{"formula": "Bi2Te2S", "sg": "P-1", "case": "Sb substituting for Bi (3-fold site), 1 in 12", "xc": "PBE0+SOC", "remark": "doubtful: the cells may differ in a second way, such as a distortion that only some of them made, so their differences needn't come from the stated change", "calculated maximum gap around the Fermi energy [eV]": 0.882, "calculated ε(lowest unoccupied) − ε(highest occupied) [eV]": 0.882, "experiment": "undoped Bi2Te2S (R-3m): band gap 0.22 eV (polycrystal, from the Seebeck coefficient against temperature)"}
{"formula": "tetragonal In2GaAl3Sb6 (indium gallium aluminum antimonide)", "sg": "P-4m2", "case": "neutral Va_Sb (site 3 of 3), calculated in a cell of 24 atoms", "xc": "DFT-HSE06", "calculated ε(lowest unoccupied) − ε(highest occupied) [eV]": 0.000}
{"formula": "monoclinic Hf3Zr2N5 (hafnium zirconium nitride)", "sg": "Cm", "case": "neutral Va_Zr (site 1 of 2), 30-atom simulation cell, with respect to the elemental phases", "xc": "PET-OMAD-S (machine-learned potential)", "E_f [eV]": 3.45}
{"formula": "tetragonal HfPt8 intermetallic", "sg": "I4/mmm", "case": "(100) facet, slab thickness = 16.8 Å", "xc": "DFT-PBEsol", "mean density of states in a window of roughly ±0.2 eV centred on E_F [states/eV per atom]": 1.040}
{"formula": "monoclinic In2Ga2S3Se3", "sg": "C2", "case": "neutral In_Ga, calculated in a cell of 30 atoms", "xc": "DFT-PBEsol", "mean density of states in a window of roughly ±0.4 eV centred on E_F [states/eV per atom]": 0.233}
{"formula": "monoclinic Zr6MoAg intermetallic", "sg": "C2/m", "case": "(100) facet, slab thickness = 9.3 Å", "xc": "BEEF-vdW", "mean density of states in a window of roughly ±0.2 eV centred on E_F [states/eV per atom]": 1.083}
{"formula": "MgNb2Ir3", "sg": "P4/mmm", "xc": "mBEEF", "mean density of states in a window of roughly ±0.2 eV centred on E_F [states/eV per atom]": 0.765}
{"formula": "zinc-blende GaN", "sg": "F-43m", "xc": "HSE06+BSE", "refractive index at λ = 589 nm from the Bethe–Salpeter equation": 2.470, "experiment": "refractive index 2.3 (zincblende, at 1550 nm)"}
{"formula": "monoclinic Al2Si2O7", "sg": "C2/m", "xc": "MACE-MPA-0+D3(BJ) (machine-learned potential)", "remark": "without LO-TO splitting", "maximum zone-center phonon frequency (no LO-TO splitting) [cm⁻¹]": 1238}
{"formula": "trigonal Ga4Al2As3Sb3", "sg": "P3m1", "case": "neutral Va_Al (next to 3 As and 1 Sb), calculated in a cell of 36 atoms", "xc": "r²SCAN+rVV10", "remark": "doubtful: the moment doesn't fit the electron count, so bands are partly filled on this k-mesh", "M_tot per cell [μ_B]": 0.556, "maximum spin magnetic moment on a single atom [μ_B]": 0.121}
{"formula": "hexagonal RbCaCO3F(11-20) slab", "sg": "P-6m2", "case": "slab thickness = 12.8 Å", "xc": "DFT-HSE06", "valence band maximum below the vacuum level [eV]": 6.66}
{"formula": "orthorhombic Mg5Sb (magnesium antimonide)", "sg": "Cmmm", "case": "Sn_Mg (site 2 of 3), 1 of 30 replaced", "xc": "DFT-r2SCAN", "mean density of states in a window of roughly ±0.4 eV centred on E_F [states/eV per atom]": 0.384}
{"formula": "monoclinic TiCu2Al intermetallic", "sg": "P2/m", "xc": "DFT-HSE06", "mean density of states in a window of roughly ±0.4 eV centred on E_F [states/eV per atom]": 0.569}
{"formula": "trigonal Ta5Nb5C2N3", "sg": "P3m1", "case": "W_Ta (site 1 of 5), W doping level: 20%", "xc": "rev-vdW-DF2", "mean density of states in a window of roughly ±0.4 eV centred on E_F [states/eV per atom]": 0.407}
{"formula": "tetragonal CoNiCu intermetallic", "sg": "P4mm", "case": "(110) facet, slab thickness = 6.9 Å", "xc": "DFT-PBEsol", "E_vac − E_F [eV]": 4.85}
{"formula": "monoclinic Sn3Si2 (tin silicide)", "sg": "Cm", "case": "neutral Va_Sn (site 1 of 6), Si-rich environment, 30 atoms per supercell", "xc": "MS1", "remark": "doubtful: it includes the strain energy of another functional's geometry", "E_f [eV]": 1.59}